Compound	Space group	Theory	Result	measured
orthorhombic rubidium telluride Rb2Te3	Immm, #71	r²SCAN+rVV10	atomic volume 39 Å3/atom	Rb2Te3 (Pnma): volume = 40.83 Å³/atom (diffraction)
tetragonal Tl3BrF2	P4mm, #99	HSEsol	E_form -1.4 eV per atom	-
Zn2Mn3O8	C2/m	r²SCAN+U	calculated E_g 1.8 eV	-
LaIrSn	P-62m	r2SCAN	E_form -0.9 eV per atom	-